compound; space group; case; functional; remark; result; measured
bcc Ta; -; under biaxial strain of +4.5% in the (110) plane, other dimensions fixed; PBEsol+SOC; -; "average DOS within approximately ±0.2 eV of the Fermi level 1.589 states/eV per atom; average electron speed at the Fermi level 5.043 10⁵ m/s"; -
cubic Cs3Sb; Fm-3m; -; RPBE; -; me* 0.21 m_e; -
Al; -; -; LDA; -; average volume per atom 15.9 A^3/atom; volume = 16.60 Å³/atom (diffraction)
ordered MnSe₀.₅Te₀.₅; P-6m2; -; PBEsol; doubtful; average DOS within approximately ±0.2 eV of the Fermi level 0.242 states/eV per atom; -
trigonal Se; -; -; rVV10; -; average volume per atom 26.7 A^3/atom; volume = 26.10 Å³/atom (diffraction)
alpha-CsPbI₃; -; -; vdW-DF2; -; incompressibility 17 GPa; CsPbI3 (Pnma): bulk modulus = 14 GPa (powder, synchrotron XRD in a diamond anvil cell)
LiBaP; P-62m; -; PBEsol; -; average volume per atom 24.8 A^3/atom; -
PdCuSn8; C222; -; PBE; -; average volume per atom 25.4 A^3/atom; -
cubic Na3SbSe4; I-43m; -2.4% biaxial strain in the (001) plane; SevenNet-0 (machine-learned potential); -; average volume per atom 26.2 A^3/atom; unstrained Na3SbSe4 (I-43m): volume = 26.38 Å³/atom (diffraction)
ordered In₀.₅Ga₀.₅S; P-3m1; ε_biax = -1.5% in the (0001) plane; PET-OMAD-S+D3(BJ) (machine-learned potential); -; "total energy per atom referenced to zero strain 3.643 meV per atom; average of the two in-plane principal stresses (tension taken as positive) -1.756 GPa"; -
NaBiTi₂O₆; R3; -; HSE06; -; calculated direct gap Eg,dir 4.139 eV; Na0.5Bi0.5TiO3 (alloy, R3c): optical gap = 3.03 eV (ceramic, direct-gap Tauc extrapolation, UV-visible Tauc plot)
La₄PbSb₂; I-42d; ε_biax = +1.6% in the (001) plane; SevenNet-0 (machine-learned potential); -; "total energy per atom referenced to zero strain 4.339 meV per atom; average of the two in-plane principal stresses (tension taken as positive) 1.259 GPa"; -